First-principles data

Na2Bi2S3Se in Imm2 (-0.8% uniaxial strain along [001]) was studied in GGA-PBE, where its cell length a equals 5.731 Å, its unit cell dimension b equals 5.799 Å, its c-axis length equals 11.85 Å, its calculated density equals 5.389 g/cm^3, its nearest-neighbor distance averaged over all atoms equals 2.835 Å and its shortest S–neighbor distance in the first coordination shell equals 2.794 Å.
Within PET-MAD-S 1.6 (machine-learned potential), LuInGa2O6 in R3 (-0.8% biaxial strain parallel to (0001)) is found to have an atomic volume of 11.2 Å^3/atom.
ordered Sn0.5Si0.5O2 in Pnc2 was studied in SevenNet-0 (machine-learned potential) (remark: doubtful: it relaxed to a cell whose proportions differ from the given one's by over 8%), where its compression modulus equals 128 GPa.
Within GGA-PBEsol, KZnLaH6 in P3m1 is found to have a directionally averaged hole effective mass (harmonic mean) of 0.505 m₀.
MgNi3B2 in P6422 was studied in GGA-PBE, where its cell length a equals 4.877 Å and its c-axis length equals 8.739 Å. Experiment gives it a = 4.88, c = 8.787 Å (X-ray diffraction).
WO3 in P1 (-0.75% biaxial strain parallel to (001)) was studied in GGA-PBE, where its computed bandgap equals 2.67 eV. Measurements on unstrained WO3 (phase not stated) find a band gap of 2.6 eV (direct).
Within MACE-MPA-0+D3(BJ) (machine-learned potential), ordered Mg0.2Zn0.8O in R3m (remark: without LO-TO splitting) is found to have a highest Γ-point phonon frequency of 566 cm^-1.
Within PET-OMAD-S (machine-learned potential), B3Nb3N8 in P-6 is found to have a heat of formation of -0.62 eV per atom.
ordered W0.5Mo0.5O3 in P4mm was studied in GGA-PBEsol, where its atomic volume equals 13.9 Å^3/atom.
Within GGA-PBEsol, MnCuP in Pnma (using the MnNiP cell parameters) is found to have a magnetic moment per atom of 0.36 μB/atom.
Ag2CuSn in Pmn21 (external pressure of 20 GPa) was studied in GGA-PBEsol, where its longest Sn–neighbour distance in the first coordination sphere equals 2.841 Å and its relative volume change equals -12.09 %.
Within PBEsol0, zinc-blende CdS in F-43m (+1.5% biaxial strain in the (111) plane) is found to have a computed min. direct gap of 2.565 eV. As measured, unstrained CdS (sphalerite, F-43m) has a band gap of 2.42 eV (298 K).
Ir2NiRhAl8 in C222 was studied in GGA-PBEsol, where its density of electronic states g(E) within roughly 0.4 eV on either side of the Fermi level equals 0.427 states/eV per atom.
MgCu2 in Fd-3m (external pressure of 10 GPa) was studied in GGA-PBE, where its atomic volume equals 13.4 Å^3/atom. Measurements on MgCu2 (Fd-3m) at ambient pressure find a volume of 14.42 Å³/atom (diffraction).
β-Ge3N4 was studied in PET-OMat-S (machine-learned potential), where its heat of formation equals -0.10 eV per atom. Experiment gives Ge3N4 (phase not stated) a formation enthalpy of -67 kJ/mol (298 K).
Within PET-OMat-S (machine-learned potential), TaAs in Fm-3m is found to have a modulus of rigidity (Hill average) of 45.73 GPa, an E_Hill of 124.8 GPa and a relative energy vs. the I41md polymorph of 568.5 meV atom⁻¹.
Within AM05, BaPbZr2O6 in I4mm (+1% [100] uniaxial strain) is found to have a computed bandgap of 3.20 eV.
Within B3PW91, SnGe in P63mc (+1.2% biaxial strain in the (11-20) plane) is found to have a computed bandgap of 0.31 eV.
Within GGA-PBE, Tl5Sb4Bi in I-4m2 is found to have a heat of formation of 0.15 eV per atom.
SnO2 in R32 was studied in PBE+D3(BJ), where its atomic volume equals 26.2 Å^3/atom. In the lab, SnO2 (P42/mnm) shows a volume of 11.91 Å³/atom (diffraction).
tetrataenite (NiFe) (under +5.4% shear between [110] and [001]) was studied in GGA-PBEsol, where its density of electronic states g(E) within roughly 0.2 eV on either side of the Fermi level equals 0.645 states/eV per atom, its average Fermi velocity equals 4.483 10⁵ m/s, its spin polarisation of the electronic states near the Fermi level equals -32.06 %, its highest spin moment of any atom equals 2.530 μ_B, its energy difference ΔE with respect to the unstrained lattice equals 14.46 meV atom⁻¹ and its τ_shear equals 7.870 GPa. As measured, unstrained Fe0.5Ni0.5 (alloy, Fm-3m) has an ordered moment of 2.54 μB (single crystal, for Fe, 300 K, disordered, neutron scattering).
Within WC, Ba2LaNbS6 in C2/m (+1.6% biaxial strain parallel to (001)) is found to have an electron band mass of 0.44 m₀.
ordered GaP0.4As0.4Sb0.2 in Cm was studied in GGA-PBEsol, where its atomic volume equals 22.6 Å^3/atom.
TiGe2O6 in C2 (-3% biaxial strain in the (010) plane, other dimensions held) was studied in SevenNet-l3i5 (machine-learned potential), where its energy difference ΔE with respect to the unstrained lattice equals 5.411 meV atom⁻¹ and its ⟨σ_∥⟩ (tension positive) equals -1.820 GPa.